| Compound | Space group | Case | Functional | Theoretical band gap [eV] | lab value |
|---|---|---|---|---|---|
| GeSi2 | #164 | 0.5 GPa | ωB97X | 5.3 | - |
| Hf3PbO8 | I-42m | - | mBJ | 3.2 | - |
| CdO | Fm-3m | +0.8% biaxial strain in the (001) plane | TM | 0.0 | CdO (Fm-3m): optical gap = 2.3 eV (undoped) |
| AlSnTi2 | #119 | - | GGA-PBEsol | 0.0 | - |
| manganese diantimonide | #140 | - | GGA-PBEsol | 0.0 | - |
| Ga4N5Sc | #87 | - | M05-2X | 6.0 | - |
| NaNbF6 | Fm-3m | - | GW (G0W0 from HSE06) | 11.1 | - |
| HfV3C4 | Pm-3m | - | r2SCAN-L | 0.0 | - |
| Hf2SnAs3 | P-4m2 | on the lattice of Hf2GeAs3 | N12-SX | 0.0 | - |
| NaCa2AgBr6 | R3 | - | LDA | 3.0 | - |
| double perovskite GeLa2MgO6 | - | - | HSE | 6.1 | - |
| C4Nb3Ti | #221 | - | HSE | 0.0 | - |
| AgN2P | #122 | 8 GPa | HSE | 3.6 | - |
| K2Rb2SSe | P4mm | - | MS2 | 2.3 | - |
| AlGa2N3 | #156 | 5 GPa | QSGW | 4.7 | AlGa2N3 (alloy, P63mc): band gap = 4.09 eV (film, photoluminescence peak) |
| zirconium(IV) telluride | #166 | -0.5% equibiaxial strain in (0001) | BEEF-vdW | 0.0 | - |
| AsGa4NP2 | #8 | (001)-plane biaxial strain: +2.4%, cell clamped out of plane | r²SCAN | 0.0 | - |
| InAlN2 | Pmn21 | - | HSE | 2.2 | Al0.5In0.5N (alloy, wurtzite, P63mc): optical gap = 2.56 eV (film, sputtered on sapphire, degenerate n-type 10^20-10^21 cm-3, Burstein-Moss shifted) |
| silver indium ditelluride | #115 | - | LAK | 0.3 | AgInTe2 (I-42d): band gap = 1.04 eV |
| Ba3O9Sc4 | #146 | constrained to the Ba3Lu4O9 lattice | r2SCAN+D3(BJ)-ATM | 3.7 | - |
| Ge3MoSiTi | #5 | -0.75% equibiaxial strain in (010) | GGA-PBEsol | 0.0 | - |
| brownmillerite In2O5Sr2 | #46 | +2% [001] uniaxial strain | HISS | 3.1 | - |
| GeSeSnTe | #11 | - | HSE | 0.8 | - |
| Al4HfZr | #216 | - | HSE | 0.0 | - |